Simulation summary

According to GGA-PBEsol, AuNiSnBi intermetallic (space group P3m1, no. 156) has an average volume per atom of 20.6 Å^3/atom.
According to optB86b-vdW, TaCrC$_{2}$ (tantalum chromium carbide) (space group P4/mmm, no. 123) has an average volume per atom of 10.2 Å^3/atom.
At the optB88-vdW level, SrPd$_{2}$As$_{2}$ (strontium palladium arsenide) (space group P4/nmm, no. 129) shows an average volume per atom of 20.8 Å^3/atom.
In the lab, MoAs2 (C2) shows a volume of 16.77 Å³/atom (diffraction). At the PBE+D3(BJ) level, MoAs$_{2}$ (molybdenum arsenide) (space group I4/mmm, no. 139) shows an average volume per atom of 15.7 Å^3/atom.
Measurements on GeO2 (P42/mnm) find a volume of 9.20 Å³/atom (diffraction). According to GGA-PBE, β-quartz GeO$_{2}$ has an average volume per atom of 16.8 Å^3/atom.
According to GGA-PBEsol, ordered Si$_{0.5}$Ge$_{0.5}$ (space group Pmma, no. 51) has an average volume per atom of 21.3 Å^3/atom.
According to PET-OMat-S (machine-learned potential), Ag$_{5}$NBr$_{2}$ (space group R-3m, no. 166) has an average volume per atom of 21.4 Å^3/atom.
At the DFT-LDA level, ordered W$_{0.25}$Mo$_{0.75}$N (space group P3m1, no. 156) shows an average volume per atom of 9.7 Å^3/atom.
At the DFT-LDA level, TiSnSi$_{2}$O$_{8}$ (space group P-4m2, no. 115) shows an average volume per atom of 20.8 Å^3/atom.
According to rigid-ion Morse (force field), SnSiO4 (space group R-3m) has an average volume per atom of 22.5 Å^3/atom.
According to GFN1-xTB (tight binding), ordered Ga$_{1.5}$In$_{0.5}$O$_{3}$ (space group Cm, no. 8) (at 2.5 GPa) has an average volume per atom of 11.6 Å^3/atom.
According to DFT-LDA, HfSe$_{2}$ (hafnium selenide) (space group P2$_{1}$/c, no. 14) has an average volume per atom of 21.7 Å^3/atom.
According to GGA-PBEsol, Ni$_{3}$Sn$_{2}$Bi$_{2}$ intermetallic (space group Cm, no. 8) (+3% uniaxial strain along [100]) has an average volume per atom of 19.2 Å^3/atom.
According to GGA-PBE, Au2CdGeSe4 (space group I-42m) has an average volume per atom of 27.0 Å^3/atom.
At the GGA-PBEsol level, TaCoAl$_{2}$ intermetallic (space group I4/mmm, no. 139) (remark: not the ground state) shows an average volume per atom of 14.3 Å^3/atom.
According to GGA-PBE, MoReS$_{6}$ (molybdenum rhenium sulfide) (space group P4/m, no. 83) (at 8 GPa) has an average volume per atom of 19.6 Å^3/atom.
Experimentally, SiO2 (P3121) has a volume of 12.62 Å³/atom (diffraction). According to r2SCAN meta-GGA, SiO2 (space group C2) has an average volume per atom of 17.1 Å^3/atom.
According to SevenNet-l3i5 (machine-learned potential), In4P3As (space group P3m1) has an average volume per atom of 27.2 Å^3/atom.
At the PET-OMAD-S (machine-learned potential) level, Ga$_{3}$PAs$_{2}$ (space group Imm2, no. 44) (-0.75% uniaxial strain along [001]) shows an average volume per atom of 21.7 Å^3/atom.
In the lab, unstrained Si3N4 (P63/m) shows a volume of 10.39 Å³/atom (200 K, diffraction). At the r2SCAN meta-GGA level, willemite-II Si$_{3}$N$_{4}$ (space group I-43d, no. 220) (+1% uniaxial strain along [111]) shows an average volume per atom of 9.6 Å^3/atom.
In the lab, Ti (Im-3m) shows a volume of 17.68 Å³/atom (298 K, diffraction). At the DFT-LDA level, body-centered cubic Ti shows an average volume per atom of 15.8 Å^3/atom.
According to rigid-ion Morse (force field), Ba$_{2}$TiSnO$_{6}$ (barium titanium tin oxide) (space group Fm-3m, no. 225) (-2.4% biaxial strain in the (001) plane) has an average volume per atom of 13.1 Å^3/atom.
According to PET-MAD-S 1.6 (machine-learned potential), ordered GeS$_{0.5}$Se$_{1.5}$ (space group C2, no. 5) (+1.6% uniaxial strain along [001]) has an average volume per atom of 27.4 Å^3/atom.
At the GGA-PBE level, Nb5O12 (space group C2) shows an average volume per atom of 16.9 Å^3/atom.